Calculated properties

crystal	space group	system	functional	remark	result	lab value
Ni5Mg4Ga intermetallic	P4/m	-	DFT (LDA)	-	density of states within about 0.2 eV of the Fermi level 0.596 states/eV per atom	-
Hg4Se3Te	P3m1	on the lattice of Cd4Se3Te	DFT-r2SCAN	-	computed band gap 0.00 eV	-
V2SbTe2	P63/mmc	using the Ni2SbTe2 cell parameters	DFT-r2SCAN	-	density of states within about 0.2 eV of the Fermi level 0.899 states/eV per atom; spin polarisation near the Fermi level 83.10 %; largest spin moment on one atom 1.770 μB	-
La2ScAlO6	C2/m	on the lattice of La2LuAlO6	DFT-r2SCAN	-	mean electron mass 1.02 electron masses	-
KSn2 intermetallic	Fd-3m	-	PBE+D3(BJ)	-	volume 30.6 Å³ per atom	-
In2SbAsSeTe5	Pm	+2% biaxial strain in the (001) plane	r2SCAN+D3(BJ)	-	computed band gap 0.00 eV	-
zinc-blende GaBi	F-43m	-2% equibiaxial strain in (110)	DFT-PBE	-	density 7.062 g/cm³; mean distance to the nearest neighbour 2.763 Å; shortest distance from Bi to its first shell of neighbours 2.763 Å; longest distance from Bi to its first shell of neighbours 2.782 Å; strain normal to the (110) plane 1.541 %	-
thallium vanadium oxide (Tl4V2O7)	P-3m1	-	DFT-HSE06	-	computed smallest direct gap 3.480 eV	-
lanthanum gallium oxide (LaGaO3)	Pm-3m	-	DFT-PBE	-	volume 12.0 Å³ per atom	LaGaO3 (Pnma): volume = 11.78 Å³/atom (diffraction)
titanium tungsten oxide (TiWO5)	Pmn21	-	DFT-PBE	-	energy of formation -2.46 eV per atom	-
In2Al2GaAs5	C2	-	DFT-PBEsol	-	energy of formation -0.31 eV per atom	-
tungsten molybdenum chromium nitride (W2MoCrN4)	P-3m1	uniaxially strained by +1.5% along [11-20]	DFT (LDA)	doubtful	density of states within about 0.2 eV of the Fermi level 0.451 states/eV per atom; energy relative to the unstrained cell 3.857 meV/atom; uniaxial stress, positive in tension 8.557 GPa	-
Mg2TiGeO6	R3	-2.4% equibiaxial strain in (10-10)	rigid-ion Morse (force field)	-	energy relative to the unstrained cell 12.74 meV/atom; mean in-plane stress, positive in tension -8.569 GPa	-
NaNS2	Imm2	-	WC	doubtful: it includes the strain energy of another functional's geometry	energy of formation 0.04 eV per atom	-
hafnium titanium vanadium nitride (HfTiVN3)	P3m1	+1.6% equibiaxial strain in (10-10)	WC	-	density of states within about 0.2 eV of the Fermi level 0.508 states/eV per atom	-
strontium iron iridium oxide (Sr7FeIr2O12)	R32	-	PBE+U	-	net moment 0.18 μB per atom	-
cobalt palladium silicide (Co3PdSi4)	R3	under 4 GPa	DFT-PBEsol	-	density of states within about 0.2 eV of the Fermi level 0.415 states/eV per atom	-
aluminum copper gallium oxide (AlCu2GaO4)	P-3m1	-	mBJ	doubtful	hole mass (harmonic mean over directions) 4.924 m_e	-
MgAgAl2 intermetallic	P-6m2	under 6 GPa	DFT (LDA)	-	density of states within about 0.2 eV of the Fermi level 0.437 states/eV per atom; mean Fermi velocity 9.670 10⁵ m/s	-
Ga5Al3Se8	P3m1	-	r2SCAN+rVV10	doubtful: it includes the strain energy of another functional's geometry	energy of formation -0.74 eV per atom	-
zinc tantalum oxide (Zn4Ta2O9)	P-3c1	(0001) biaxial strain, ε_∥ = -1.5%, ε_⊥ = 0	DFT-r2SCAN	-	hole mass (harmonic mean over directions) 1.463 m_e; energy relative to the unstrained cell 7.256 meV/atom; mean in-plane stress, positive in tension -7.105 GPa	-
ZnGeN2	R3m	uniaxially strained by -2% along [0001]	PET-OMAD-S+D3(BJ) (machine-learned potential)	-	lowest optical phonon at the zone centre (negative if imaginary) 116.3 cm⁻¹	-
zinc-blende CdS	F-43m	+1.5% biaxial strain in the (110) plane, other dimensions held	DFT-PBE	-	computed smallest direct gap 1.025 eV	unstrained CdS (zincblende, F-43m): band gap = 2.53 eV
tantalum niobium oxide (TaNbO5)	P21/m	applied [100]–[010] shear of +2.25%	DFT-PBEsol	-	mean distance to the nearest neighbour 1.888 Å; shortest distance from Ta to its first shell of neighbours 1.875 Å; longest distance from Ta to its first shell of neighbours 2.193 Å	-